Crystal & Symmetry & Case & Method & Remark & Result & measured \\
\hline
Zr$_2$ZnSi & P4/mmm, No. 123 & - & hybrid DFT (HSE06) & - & N(E) within ~0.2 eV of E$_F$ 0.695 states/eV per atom; Fermi-surface average of v$_F$ 4.483 10⁵ m/s & - \\
Cs$_2$SiCl$_6$ & Fm-3m, No. 225 & - & DFT (r2SCAN) & - & theoretical density 3.118 g/cm^3; mean nearest-neighbour (NN) spacing 2.545 Å; a 10.26 Å; mean bond length between the Si site and its 6 nearest neighbours 2.231 Å & - \\
Mg$_2$TeH$_2$ & I4/mmm, No. 139 & - & DFT (r2SCAN) & - & N(E) within ~0.2 eV of E$_F$ 0.116 states/eV per atom & - \\
InGa$_3$P$_3$As & Amm2, No. 38 & +1% [001] uniaxial strain & GFN1-xTB (tight binding) & without LO-TO splitting & top zone-centre optical mode 336 1/cm & - \\
La6LuScO2 & Fm-3m & -1% biaxial strain in the (001) plane & rMS-RPBEl & - & calculated band gap 0.0 eV & - \\
CuAlW$_2$O$_8$ & C2/c, No. 15 & - & hybrid DFT (HSE06) & - & E$_f$ -2.1 eV/atom & - \\
Ag$_3$NbO$_4$ & Imm2, No. 44 & - & TASK & - & calculated E$_g$ (direct) 1.288 eV & - \\
Li2O & Fm-3m & +1.6% biaxial strain in the (110) plane & r2SCAN+D3(BJ)-ATM & - & static ε$_r$ 7 & unstrained Li2O (Fm-3m): static permittivity 8.1 (single crystal, 298 K) \\
Y$_2$C & P-3m1, No. 164 & - & HSE03+SOC & - & N(E) within ~0.2 eV of E$_F$ 0.736 states/eV per atom; Fermi-surface average of v$_F$ 2.432 10⁵ m/s & - \\
NbTi$_3$Sb$_2$P$_2$ & P3m1, No. 156 & +1.5% [0001] uniaxial strain & DFT (r2SCAN) & - & a 3.639 Å; c 12.75 Å; theoretical density 6.153 g/cm^3; mean nearest-neighbour (NN) spacing 2.545 Å; shortest P–X distance (X in the first shell) 2.428 Å; longest P bond length in the first coordination shell 2.481 Å & - \\
InGaO$_3$ & Pcca, No. 54 & - & r2SCAN+D3(BJ)-ATM & - & volume per atom 12 Å³/atom & InGaO3 (P63/mmc): volume 11.42 Å³/atom (diffraction) \\
ZnPbF6 & R-3 & - & hybrid DFT (HSE06) & - & calculated band gap 3.3 eV & - \\
Bi2O2S & Pnnm & at 16 GPa & mBEEF & - & volume per atom 16 Å³/atom & - \\
Cs2BaZn2Se3S & Cm & - & PET-OMat-S (machine-learned potential) & - & bulk modulus K 19 GPa & - \\
Mg$_2$LaCuP$_3$ & P6$_3$/mmc, No. 194 & - & PET-MAD-S 1.6 (machine-learned potential) & - & Voigt–Reuss–Hill shear modulus 27.08 GPa; modulus of elasticity (Hill average) 71.30 GPa; stiffness matrix element C11 112.9 GPa; stiffness matrix element C12 45.53 GPa; stiffness matrix element C13 35.01 GPa; stiffness matrix element C33 125.9 GPa & - \\
ScHgGaAl & Pmmm, No. 47 & - & DFT (PBEsol) & - & E$_f$ -0.5 eV/atom & - \\